BaMgGe (P4/nmm): theory against experiment

Volume
- calculated, HSE12: 28.84 Å³/atom
- calculated, SG4: 27.75 Å³/atom
- calculated, LDA: 26.85 Å³/atom
- calculated, r2SCAN+rVV10: 28.31 Å³/atom
- calculated, PBE: 29.16 Å³/atom
- calculated, PBEsol: 27.78 Å³/atom
- calculated, HSE06: 28.9 Å³/atom
- calculated, PET-OMAD-S (machine-learned potential): 27.88 Å³/atom
- calculated, LAK: 29.6 Å³/atom
- calculated, SevenNet-l3i5 (machine-learned potential): 29.98 Å³/atom
- calculated, optB88-vdW: 28.93 Å³/atom
- calculated, r2SCAN: 28.77 Å³/atom
- calculated, AM05: 28.01 Å³/atom
- calculated, HSE12+SOC: 28.83 Å³/atom
- measured: 28.42 Å³/atom (diffraction)